Simulation summary

SevenNet-0 (machine-learned potential) run on platinum cobalt nickel silicide (PtCoNiSi6) [P3m1, no. 156] finished: lowest optical phonon at the zone centre (negative if imaginary) = 35.06 cm⁻¹
HSE06@PBE run on Ruddlesden-Popper Sr2SnO4 [I4/mmm, no. 139] finished: calculated band gap = 4.15 eV; vs experiment: Sr2SnO4 (Cmce): optical gap 4.6 eV (roughly, at an unstated temperature, by optical absorption)
optB86b-vdW run on Pb4SSeTe2 [Pmm2, no. 25], under biaxial strain of +0.8% in the (001) plane finished: hole mass (harmonic mean over directions) = 0.132 m_e
LDA run on GeSn3 [P2/m, no. 10] finished: mean distance from the Sn site to its 4 nearest neighbours = 2.748 Å
PBE run on GaAlNP [R3m, no. 160] finished: bulk modulus = 101 GPa
PBEsol run on yttrium scandium aluminum nitride (YScAlN3) [I4mm, no. 107] finished: calculated band gap = 0.28 eV
PBE run on HfGe2NbO8 [C222], +1.2% uniaxial strain along [010] finished: volume = 12.9 Å³/atom
revPBE+D3(BJ) run on tin magnesium oxide (SnMgO2), two-dimensional (2D) nanosheet (remark: doubtful) finished: ionization energy = 3.54 eV